DFT results

Compound	Space group	System	expt.	Theory	Remark	Result
Re3Se2Te4	P3m1	-	-	SCAN	doubtful: it includes the strain energy of another functional's geometry	enthalpy of formation 0.2 eV per atom
HgK2SiTe4	No. 121	uniaxial [001] strain of +1.5%, laterally clamped	-	r²SCAN	-	electron band mass 0.36 mₑ
C12H4Cl4S4	No. 14	under 1 GPa pressure	-	HSE06+D3(BJ)	-	calculated band gap 3.2 eV
AlNiLa	No. 12	sheared by +3.38% between the [010] and [100] axes	-	r²SCAN	-	N(E) within ~0.2 eV of E_F 0.456 states/eV per atom; E(ε) − E(0) 3.986 meV per atom; shear component of the stress tensor 1.806 GPa
ZnPd2Ag	No. 225	-	-	DFT-LDA	-	enthalpy of formation -0.3 eV per atom
TaFeTe3	No. 11	ISPIN = 1	-	r²SCAN+D3(BJ)	doubtful: it includes the strain energy of another functional's geometry	ΔE relative to the FM-initialized calculation 742.6 meV per Fe atom
CuFeSr2O4	No. 12	under 4.5 GPa pressure	-	HISS	-	calculated direct band gap 3.200 eV; highest spin magnetic moment among all atomic sites 2.639 μ_B
CoPd6	No. 12	-	-	MACE-MPA-0 (machine-learned potential)	without LO-TO splitting	top zone-centre optical mode 196 cm-1
SrNi2Sb2	I4/mmm	-	-	HSE	doubtful: it includes the strain energy of another functional's geometry	enthalpy of formation -0.6 eV per atom
KCsSe	No. 129	using the CsTlSe cell parameters	-	HSE	-	calculated direct band gap 2.952 eV; harmonic mean of the directional hole effective masses 1.599 mₑ; median ħω of optical transitions 6.445 eV
DyMg3	No. 225	-	volume = 24.27 Å³/atom (diffraction)	GGA-PBEsol	not the ground state	mean atomic volume 24 Å³ per atom
AsFCl2	No. 8	-	-	DFT-LDA	doubtful: it relaxed to a cell whose proportions differ from the given one's by over 8%	electron band mass 0.73 mₑ
AlNb3N	No. 63	-	-	r²SCAN	-	enthalpy of formation -0.8 eV per atom
Al2In3Sb2As3	No. 44	(010) in-plane biaxial strain of +3%, no out-of-plane cell relaxation	-	r²SCAN	-	avg. NN distance r_NN 2.674 Å; minimum distance from As to its nearest neighbors 2.565 Å; maximum distance from As to its first-shell neighbors 2.711 Å
C14H10N4S4	No. 12	uniaxially strained by -1.2% along [001]	-	r²SCAN+D3(BJ)	-	lattice parameter a 27.59 Å; unit-cell edge length b 3.247 Å; lattice parameter c 7.842 Å; volumetric mass density 1.740 g/cm³; avg. NN distance r_NN 1.203 Å; minimum distance from H to its nearest neighbors 1.022 Å
LuHI2	No. 194	-	-	HSE12s	-	calculated band gap 3.7 eV
ilmenite-type ZnGeO3	R-3	-0.75% biaxial strain in the (11-20) plane	-	HSE	-	calculated band gap 4.4 eV
Co6Ta7 μ phase	-	uniaxially strained by +1% along [0001]	-	r²SCAN	-	mean atomic volume 14 Å³ per atom
CdCu2SiTe4	No. 40	sheared by +4.5% between the [100] and [010] axes	-	HSE	-	electron band mass 0.19 mₑ
CaBaSb	No. 129	-	-	mBEEF	-	calculated band gap 0.0 eV
ZrSrTeO6	No. 149	-	-	HLE17	-	median ħω of optical transitions 9.512 eV
TaBaAs2	No. 194	-	-	SevenNet-l3i5 (machine-learned potential)	-	polycrystalline shear modulus in the Voigt-Reuss-Hill approximation 26.03 GPa; polycrystalline Young's modulus (Hill) 69.01 GPa; elastic stiffness coefficient c11 82.94 GPa; elastic stiffness coefficient c12 46.00 GPa; elastic stiffness coefficient c13 60.71 GPa; elastic stiffness coefficient c33 109.9 GPa
HfBa2Se4	No. 11	sheared by +3.38% between the [100] and [010] axes	-	r²SCAN	doubtful	harmonic mean of the directional hole effective masses 1.421 mₑ
Sc2SeTe2	No. 166	(0001) in-plane biaxial strain of +2.4%, no out-of-plane cell relaxation	-	rVV10	-	E(ε) − E(0) 9.660 meV per atom; mean in-plane stress σ_∥ (positive = tensile) 2.191 GPa
HgMgS2	No. 8	(001) biaxial strain, ε = -2%	-	HSE	-	mean atomic volume 24 Å³ per atom
AlGa2NAs2	No. 164	-	-	r²SCAN	-	mean atomic volume 15 Å³ per atom
HgBaKSb	No. 215	-	-	GGA-PBEsol	-	electron band mass 0.25 mₑ
FeCaSb2O6	No. 146	-	-	PET-OMat-S (machine-learned potential)	-	polycrystalline shear modulus in the Voigt-Reuss-Hill approximation 35.37 GPa; polycrystalline Young's modulus (Hill) 90.85 GPa; elastic stiffness coefficient c11 167.8 GPa; elastic stiffness coefficient c12 84.87 GPa; elastic stiffness coefficient c13 45.80 GPa; elastic stiffness coefficient c33 59.06 GPa
Al3InN2As2	No. 35	-	-	vdW-DF2	-	N(E) within ~0.2 eV of E_F 0.229 states/eV per atom
Sn2PN3	No. 4	-	-	r²SCAN	doubtful: the gap is so narrow that the bands may be crossed or inverted	calculated band gap 0.0 eV
Sb3Al2P4As	No. 160	-	-	HSE	-	N(E) within ~0.2 eV of E_F 0.052 states/eV per atom
Zr2CoNiSi2	C2/m	-0.75% uniaxial strain along [100]	-	HSE12s	-	mean atomic volume 15 Å³ per atom